Compound	Symmetry	Case	measured	Functional	Remark	Result
MnTe	P6_3/mmc, no. 194	under +0.75% shear between [0001] and [1-100]	-	LDA (VWN)	-	net spin moment 0.00 Bohr magnetons per atom
ordered Ba0.25Sr0.75SiN2	Cm, no. 8	biaxially strained by +3% in the (001) plane	-	DFT (PBEsol)	-	lattice parameter along the a axis 11.43 Å; b lattice parameter 5.694 Å; lattice parameter c 7.207 Å; volumetric mass density 4.423 g/cm³; mean nearest-neighbour (NN) spacing 1.959 Å; shortest center-to-vertex distance in the Sr coordination polyhedron 2.561 Å
2H-SiC	P6_3mc, no. 186	-	volume 10.34 Å³/atom (diffraction)	DFT (LDA)	-	volume 10.2 Å³/atom
AuNi9In2	Cmmm, no. 65	external pressure of 6 GPa	-	optB88-vdW	-	mean density of states in a window of roughly ±0.4 eV centred on EF 1.175 states/eV per atom; spin polarization P close to the Fermi level -32.43 %; maximum atom-resolved spin moment 0.316 μB
Mg2ZnO3	I4/mmm, no. 139	+1.6% (001) biaxial strain, out-of-plane dimension fixed	-	DFT (PBEsol)	-	lowest zone-centre optic mode frequency (negative when imaginary) 152.4 cm-1; average high-frequency dielectric constant 3.907; zero-frequency electronic refractive index (directional average) 1.977; birefringence Δn (ne − no) -0.036
AgAl7	R-3m	-	-	PET-OMat-S (machine-learned potential)	-	volume 16.6 Å³/atom
ordered In0.25Ga0.75N	P-4m2, no. 115	biaxially strained by -1.2% in the (001) plane	-	SevenNet-l3i5 (machine-learned potential)	without LO-TO splitting	maximum zone-center phonon frequency (no LO-TO splitting) 653 cm-1
GePtF6	R-3m, no. 166	-	-	SevenNet-0 (machine-learned potential)	-	C11 16.16 GPa; C12 8.22 GPa; C13 29.47 GPa; C33 135.6 GPa; C44 18.06 GPa